Simulation summary

According to PET-MAD-S 1.6 (machine-learned potential), wurtzite GaAs (-2.25% uniaxial strain parallel to [11-20]) (remark: without LO-TO splitting) has an ω_max(Γ) of 267 cm^-1. In the lab, GaAs (P63mc) shows a highest zone-centre phonon of 267 cm⁻¹ (nanostructure, Raman scattering at room temperature). According to PBE+D3(BJ), trigonal ZrTi2S6 (No. 164) (remark: without LO-TO splitting) has an ω_max(Γ) of 376 cm^-1. According to PBE+D3(BJ), Al2SeS (P-6m2) (remark: without LO-TO splitting) has an ω_max(Γ) of 483 cm^-1. According to GFN1-xTB (tight binding), trigonal AlGa3As4 (No. 156) (-1.5% uniaxial strain parallel to [0001]) (remark: without LO-TO splitting) has an ω_max(Γ) of 339 cm^-1.